Calculated properties

- Cu2ZnSnS4 (space group C2, No. 5): r²SCAN V/N 20 Å^3/atom; vs measured: Cu2ZnSnS4 (I-4): volume = 20.02 Å³/atom (293 K, diffraction)
- SnAs4Se7 (space group P-3m1, No. 164), ε_[11-20] = +1.2%, uniaxial: rev-vdW-DF2 V/N 24 Å^3/atom
- Al4GaN4As (space group I-4m2, No. 119): r²SCAN V/N 12 Å^3/atom
- Pb2MgS3 (space group I4/mmm): r²SCAN V/N 24 Å^3/atom
- Cs2RbRhO6 (space group Fm-3m), +1% biaxial strain in the (001) plane: PBEsol V/N 19 Å^3/atom
- Mg2In4AlZnSn4 (space group I222, No. 23), biaxially strained by -1.5% in the (010) plane: PBEsol V/N 24 Å^3/atom
- TiCoCuAl (space group F-43m, No. 216): EAM (force field) V/N 14 Å^3/atom
- CaGaNO (space group Pca2_1, No. 29): r²SCAN V/N 14 Å^3/atom
- FeIrPt6 (space group I4/mmm, No. 139), biaxially strained by +2% in the (001) plane: PET-OMat-S (machine-learned potential) V/N 15 Å^3/atom
- ordered Ga0.25Al0.75Sb0.25As0.75 (space group P3m1, No. 156): PBEsol V/N 24 Å^3/atom
- FeGa4Al (space group I4/mcm, No. 140): PBEsol V/N 15 Å^3/atom
- In6TeSe2S3 (space group P3m1), -3% uniaxial strain along [11-20]: optPBE-vdW V/N 30 Å^3/atom
- Nb5Mo3 (space group P4/mmm, No. 123), ε_[001] = -0.8%, uniaxial: PET-MAD-S 1.6 (machine-learned potential) V/N 17 Å^3/atom
- ordered Hg0.2Zn0.8S0.6Se0.4 (space group Imm2, No. 44), biaxially strained by +1.2% in the (100) plane: PET-OMat-S (machine-learned potential) V/N 23 Å^3/atom
- Ga3Al4As4Sb3 (space group R3m, No. 160): MACE-MPA-0 (machine-learned potential) V/N 26 Å^3/atom
- Mg2NiCu (space group Fm-3m, No. 225): EAM (force field) V/N 17 Å^3/atom